| formula | space group | system | method | remark | result | observed |
|---|---|---|---|---|---|---|
| N<sub>6</sub>Nb<sub>5</sub>Ta | P-62m | ε<sub>biax</sub> = +0.8% in the (0001) plane | revPBE | - | electronic DOS in a window of about ±0.4 eV centered on the Fermi energy 0.216 states/eV per atom; E(ε) − E(0) 3.004 meV atom⁻¹; average in-plane stress (σ<sub>xx</sub> + σ<sub>yy</sub>)/2 (tensile > 0) 5.285 GPa | - |
| Cu2CN2 | I4/mmm | -2.25% biaxial strain in the (100) plane, other dimensions held | r2SCAN | - | E(ε) − E(0) 11.81 meV atom⁻¹; average in-plane stress (σ<sub>xx</sub> + σ<sub>yy</sub>)/2 (tensile > 0) -6.777 GPa | - |
| rutile NbO<sub>2</sub> | - | - | r2SCAN | doubtful: it includes the strain energy of another functional's geometry | formation energy per atom -2.7 eV/atom | formation enthalpy -797 kJ/mol (rutile type) |
| InAlO3 | Cm | -0.8% biaxial strain in the (010) plane | PBEsol | - | E(ε) − E(0) 1.724 meV atom⁻¹; average in-plane stress (σ<sub>xx</sub> + σ<sub>yy</sub>)/2 (tensile > 0) -2.791 GPa | - |
| CHf<sub>2</sub>NTi<sub>2</sub> | Pm | - | PBEsol | - | calculated energy gap 0.0 eV | - |
| Cl<sub>6</sub>Rb<sub>2</sub>W | Fm-3m | - | SevenNet-l3i5 (machine-learned potential) | - | aggregate compressional wave velocity V<sub>P</sub> 2.131 km/s; speed of sound (shear waves, polycrystal) 1.033 km/s; elastic-constant Debye temperature T<sub>D</sub> 111.0 K | - |
| Fe2RuNi2 | I4mm | - | PET-OMat-S (machine-learned potential) | - | minimum optical phonon frequency ω<sub>min</sub> at the Γ point (imaginary modes negative) 107.5 cm^-1 | - |
| GeHfO<sub>4</sub> | P-6m2 | - | PBE | doubtful | hole conductivity effective mass (directional harmonic mean) 2.909 m₀ | - |
| HfN<sub>7</sub>Ti<sub>4</sub>V<sub>2</sub> | R3m | - | PBEsol | - | unit-cell edge length a 2.987 Å; c-axis length 50.83 Å; crystallographic density D<sub>x</sub> 7.228 g/cm³; average nearest-neighbor distance ⟨d<sub>NN</sub>⟩ 2.095 Å; d<sub>min</sub>(Hf–first shell) 2.185 Å; maximum first-shell bond length around hafnium 2.189 Å | - |
| wurtzite CdTe | - | ε<sub>biax</sub> = +0.5% in the (0001) plane | Stillinger-Weber (force field) | - | volume per atom 34 Å3/atom | unstrained CdTe (F-43m): volume 34.01 Å³/atom (diffraction) |
| HfSiO4 | P-421m | at 2.5 GPa | PBEsol | - | volume per atom 10 Å3/atom | HfSiO4 (I41/amd) at ambient pressure: volume 10.73 Å³/atom (diffraction) |
| In<sub>2</sub>N<sub>3</sub>Y | P-3m1 | - | PET-OMAD-S (machine-learned potential) | - | volume per atom 13 Å3/atom | - |
| In<sub>2</sub>NP | P3m1 | ε_[1-100] = -0.8%, uniaxial | MACE-MPA-0 (machine-learned potential) | - | E(ε) − E(0) 0.364 meV atom⁻¹; uniaxial stress (+ tensile, − compressive) -0.709 GPa | - |
| FeNiPdPt | Pmmm | ε_[001] = +1%, uniaxial | optB86b-vdW | - | electronic DOS in a window of about ±0.2 eV centered on the Fermi energy 0.916 states/eV per atom; average band velocity magnitude at E<sub>F</sub> 2.857 10⁵ m/s; spin polarisation near the Fermi level -60.02 %; maximum atom-resolved spin moment 3.155 μ_B | - |
| InO<sub>3</sub>Sc | R32 | - | PBEsol | - | unit-cell edge length a 5.399 Å; c-axis length 14.45 Å; crystallographic density D<sub>x</sub> 5.677 g/cm³; average nearest-neighbor distance ⟨d<sub>NN</sub>⟩ 2.092 Å | - |
| In2PAs | P3m1 | - | PET-OMAD-S (machine-learned potential) | - | elastic tensor component C<sub>44</sub> 23.57 GPa; ν<sub>H</sub> 0.301; Vickers hardness (empirical model) 4.075 GPa; aggregate compressional wave velocity V<sub>P</sub> 4.271 km/s; speed of sound (shear waves, polycrystal) 2.278 km/s; elastic-constant Debye temperature T<sub>D</sub> 253.2 K | - |
| fluorite-type NiSi<sub>2</sub> | - | ε_[001] = -1%, uniaxial | revPBE | - | electronic DOS in a window of about ±0.2 eV centered on the Fermi energy 0.305 states/eV per atom; average band velocity magnitude at E<sub>F</sub> 7.004 10⁵ m/s; E(ε) − E(0) 0.355 meV atom⁻¹; uniaxial stress (+ tensile, − compressive) -0.796 GPa | - |
| N<sub>2</sub>TaV | P3m1 | - | PBEsol | - | electronic DOS in a window of about ±0.4 eV centered on the Fermi energy 0.550 states/eV per atom | - |
| Ba<sub>2</sub>O<sub>6</sub>TiZr | P4/mmm | ε_[110] = -1%, uniaxial | PBEsol | - | E(ε) − E(0) 1.261 meV atom⁻¹; uniaxial stress (+ tensile, − compressive) -2.894 GPa | - |
| CaGa<sub>2</sub>Zn<sub>2</sub> | P4/nmm | - | rSCAN | - | electronic DOS in a window of about ±0.2 eV centered on the Fermi energy 0.312 states/eV per atom | - |
| PtNiCu6 | P4/mmm | +1.5% biaxial strain in the (001) plane | PBEsol | - | electronic DOS in a window of about ±0.2 eV centered on the Fermi energy 0.480 states/eV per atom; E(ε) − E(0) 0.605 meV atom⁻¹; average in-plane stress (σ<sub>xx</sub> + σ<sub>yy</sub>)/2 (tensile > 0) 1.220 GPa | - |
| marcasite FeS<sub>2</sub> | - | - | PBE | - | volume per atom 14 Å3/atom | volume 13.61 Å³/atom (diffraction) |
| C<sub>4</sub>GeSi<sub>3</sub>Sn<sub>2</sub> | Cm | ε<sub>biax</sub> = +3% in the (001) plane | r2SCAN | - | E(ε) − E(0) 24.99 meV atom⁻¹; average in-plane stress (σ<sub>xx</sub> + σ<sub>yy</sub>)/2 (tensile > 0) 8.473 GPa | - |
| Cu<sub>2</sub>GaInO<sub>4</sub> | P-3m1 | - | SevenNet-l3i5 (machine-learned potential) | - | elastic tensor component C<sub>44</sub> 26.78 GPa | - |
| HLi | P6<sub>3</sub>/mmc | - | PBE | - | calculated minimum vertical band gap 3.078 eV | - |
| Pb<sub>5</sub>S<sub>3</sub>Te<sub>2</sub> | I4/mmm | - | LDA | - | unit-cell edge length a 4.318 Å; c-axis length 30.25 Å; crystallographic density D<sub>x</sub> 8.170 g/cm³; average nearest-neighbor distance ⟨d<sub>NN</sub>⟩ 2.925 Å; d<sub>min</sub>(Te–first shell) 3.066 Å; maximum first-shell bond length around tellurium 3.254 Å | - |
| Cl<sub>6</sub>Cs<sub>2</sub>GaNa | P4/mmm | - | PBEsol | - | volume per atom 27 Å3/atom | - |
| zinc-blende CdSe | F-43m | - | GW (G0W0 from PBE) | - | calculated energy gap 1.1 eV | band gap 1.7 eV (zincblende, 300 K) |
| CSi | R3m | - | rev-vdW-DF2 | - | volume per atom 11 Å3/atom | CSi (P3m1): volume 10.35 Å³/atom (diffraction) |
| CTa | P3m1 | - | PET-OMat-S (machine-learned potential) | - | volume per atom 14 Å3/atom | CTa (Fm-3m): volume 11.04 Å³/atom (diffraction) |
| Sr3SeTe2 | P-6m2 | - | TASK | - | calculated minimum vertical band gap 3.964 eV | - |
| Br<sub>4</sub>LaLi | R-3m | - | vdW-DF-C09 | without LO-TO splitting | highest optical phonon frequency at Γ 275 cm^-1 | - |